First-principles data

compound; space group; case; experimental value; theory; remark; result
hcp Ba; P63/mmc; (10-10) surface, 15.0 Å film; -; DFT-PBEsol; -; "mean NN distance 4.272 Å; distance between the top and bottom atomic planes of the slab 12.31 Å; closest atom–atom distance 4.253 Å"
Hf6SnC(11-20) surface; R-3, no. 148; 12.7 Å thick; -; DFT-PBEsol; -; computed band-gap energy 0.00 eV
Ti4Cu2O; Fd-3m; In substituting for Cu, 1 in 8; -; PBEsol+DMFT; -; "maximum dynamically screened moment of a d shell in the paramagnetic state 0.451 μB; largest equal-time local magnetic moment of any d shell 1.689 μB"
Cs2NaTiCl6; Fm-3m, no. 225; -; -; DFT-PBEsol; -; "C44 11.00 GPa; maximum local spin moment 0.836 μB; ν (Hill average) 0.265; longitudinal sound velocity v_l (polycrystalline) 3.460 km/s; shear sound speed (polycrystalline) 1.958 km/s; elastic Debye temperature θ_D 215.3 K"
Ta2Rh3(010) surface; Fdd2, no. 43; 13.1 Å thick; -; DFT-HSE06; -; work function Φ 4.46 eV
Cd2Cu3Si; P6_3/mmc, no. 194; -; -; DFT-PBEsol; doubtful; density of states N(E) averaged over approximately E_F ± 0.4 eV 0.221 states/eV per atom
Co2PtCu12Al; C2/m, no. 12; -; -; DFT-PBEsol; -; "a-axis length 12.92 Å; unit-cell edge length b 3.632 Å; unit-cell edge length c 7.986 Å"
RbUO3; Pm-3m, no. 221; -; ordered moment = 0.2 μB (for U, roughly, at a low temperature, by neutron diffraction, on a powder); LDA+U+SOC; -; "maximum local spin moment 0.641 μB; magnitude of the largest atomic orbital magnetic moment 1.138 μB"
modified spinel Mg2SiO4; -; boron at the silicon position (BSi), on 1 of 4 sublattice sites; -; DFT-r2SCAN; -; "total spin magnetic moment of the cell 1 μB; maximum local spin moment 0.484 μB"
La2Co2GeSi; P4mm, no. 99; -; -; DFT (LDA); -; magnetic moment per atom 0.13 μB per atom
Sc3NiGa3Ge2(10-10) surface; P-62m, no. 189; 17.2 Å thick; -; DFT-PBEsol; -; density of states N(E) averaged over approximately E_F ± 0.2 eV 0.434 states/eV per atom
Ba3SrPt3; R-3, no. 148; -; -; DFT-HSE06; doubtful: it includes the strain energy of another functional's geometry; ΔH_f -0.75 eV/atom